Computed values

crystal; space group; system; theory; V/N [Å³ per atom]; experiment
TiNiSi4; R-3m; -0.5% uniaxial strain along [11-20]; LDA; 14; -
alpha-quartz O2Si; -; +2.4% (0001) biaxial strain; PET-MAD-S 1.6 (machine-learned potential); 13; unstrained O2Si (P3221): volume = 12.56 Å³/atom (diffraction)
Ca2TiSnO6; P4/mmm; -; rigid-ion Morse (force field); 12; -
6H-SiC; P63mc; started as P63mc (form 2); Vashishta (force field); 10; volume = 10.36 Å³/atom (6-layer polytype, diffraction)
monoclinic C5Ge2Si5; No. 8; -; PBE; 13; -
LiI; Fm-3m; at 1 GPa; r2SCAN; 26; LiI (Fm-3m) at ambient pressure: volume = 27.00 Å³/atom (diffraction)
Na2HgSiO4; C2221; -; MACE-MPA-0 (machine-learned potential); 15; -
trigonal AsClTi; No. 156; +1% (0001) biaxial strain; PET-OMAD-S+D3(BJ) (machine-learned potential); 19; -